PBE+D3(BJ) predicts that monoclinic MgSnO2 (magnesium tin oxide) (P2_1/m) has a V/N of 15.7 A^3/atom.

PBEsol predicts that tetragonal RuCu2Co2 intermetallic (I4/mmm) has a mass per unit volume of 10.00 g/cc, a mean NN distance of 2.453 Å, a cell length a of 2.517 Å, a c of 18.14 Å and a mean distance between the copper site and the 12 closest atoms of 2.566 Å.

EAM (force field) gives orthorhombic Pt3NiCu8 intermetallic (Pmmm) (-0.75% uniaxial strain along [100]) a V/N of 11.8 A^3/atom.

PBEsol gives orthorhombic Ca2Cu intermetallic (Pnma) (+1.2% uniaxial strain along [100]) (remark: doubtful) a mean transverse normal strain of -0.377 %.

PBEsol gives tetragonal Pb2RuTiO6 (lead ruthenium titanium oxide) (I4/m) a net magnetic moment μ of 0.20 μB per atom.

PBEsol gives cubic CsK intermetallic (Pm-3m) (-1% biaxial strain in the (001) plane) a V/N of 88.7 A^3/atom.

LDA gives hexagonal Ga2TeSe (P-6m2) a bulk modulus K of 32 GPa.

LDA gives orthorhombic Pt2InP (platinum indium phosphide) (Pmn2_1) (+2% uniaxial strain along [001]) a density of electronic states g(E) within roughly 0.2 eV on either side of the Fermi level of 0.300 states/eV per atom.

PBEsol predicts that monoclinic Ti2W3Cu intermetallic (C2) (at 6 GPa) has a largest W–ligand distance in the first coordination shell of 2.904 Å and a dilatation ΔV/V of -2.639 %.

PET-MAD-S 1.6 (machine-learned potential) predicts that monoclinic HfPdCo2Si4 (hafnium palladium cobalt silicide) (Pm) (at 8 GPa) has a V/N of 13.0 A^3/atom.

GW (G₀W₀@PBE) predicts that hexagonal lanthanum oxysulfide (+2.4% biaxial strain in the (10-10) plane) has a calculated VBM–CBM gap of 4.42 eV.

LDA gives 1T-platinum diselenide a V/N of 19.2 A^3/atom. In the lab, PtSe2 (P-3m1) shows a volume of 20.18 Å³/atom (diffraction).